Computed values

[PET-OMat-S (machine-learned potential)] TlAgZrMg [F4̄3m]: compression modulus = 74 GPa
[PET-OMat-S (machine-learned potential)] YSc2InN4 [I-4m2]: compression modulus = 166 GPa
[PET-OMat-S (machine-learned potential)] Mn2NiCd [P4/mmm]: compression modulus = 95 GPa
[MACE-MPA-0 (machine-learned potential)] SnInAg₉Au [Pm]: compression modulus = 74 GPa
[SevenNet-l3i5 (machine-learned potential)] ordered GdSe₀.₅Te₀.₅ [R3̄m]: compression modulus = 60 GPa
[AM05] Cd₃Na₂Te₄ [P4̄3m]: compression modulus = 30 GPa
[GGA-PBEsol] InSc4N5 [I4/m]: compression modulus = 205 GPa
[DFT-LDA] Cd2SSe [R3m]: compression modulus = 63 GPa
[EAM (force field)] TiAlCu2 [P4mm] (remark: doubtful: it relaxed to a cell whose proportions differ from the given one's by over 8%): compression modulus = 86 GPa
[PET-MAD-S 1.6 (machine-learned potential)] GaInNAs [P3m1]: compression modulus = 77 GPa
[MACE-MPA-0+D3(BJ) (machine-learned potential)] ordered Mg₀.₅Zn₀.₅SiO₃ [R3]: compression modulus = 197 GPa
[PET-OMat-S (machine-learned potential)] Fe₅Mn₃ [Cmm2]: compression modulus = 158 GPa
[GGA-PBEsol] B1 ScN: compression modulus = 214 GPa [expt.: bulk modulus = 221 GPa (powder, synchrotron XRD in a diamond anvil cell to 53.9 GPa)]
[SevenNet-l3i5 (machine-learned potential)] Cr₃ZrN₄ [R3̄m]: compression modulus = 264 GPa
[GGA-PBE] HgBeS₂ [P4/mmm]: compression modulus = 83 GPa
[MACE-MPA-0 (machine-learned potential)] AlAuTeSe [P4/nmm]: compression modulus = 43 GPa
[DFT-LDA] ordered Sn₀.₅Ge₀.₅ [P6₃mc]: compression modulus = 56 GPa
[PET-OMat-S (machine-learned potential)] MoW₂C₃ [P6̄m2]: compression modulus = 366 GPa
[MACE-MPA-0 (machine-learned potential)] BiCu2InO4 [P2/m]: compression modulus = 96 GPa
[GFN1-xTB (tight binding)] ordered GaP₀.₅As₀.₅ [R3m]: compression modulus = 62 GPa
[PET-MAD-S 1.6 (machine-learned potential)] AlScIn₄N₆ [P3m1]: compression modulus = 147 GPa
[r2SCAN+D4] Bi₅Sb₃ [R3m]: compression modulus = 35 GPa
[DFT-LDA] CdCoSb₂S₂ [Pm]: compression modulus = 90 GPa
[AM05] rock-salt SnSe [Fm-3m]: compression modulus = 54 GPa [expt.: SnSe (alpha-SnSe, GeS type, orthorhombic Pnma): bulk modulus = 31.1 GPa (synchrotron powder XRD in DAC)]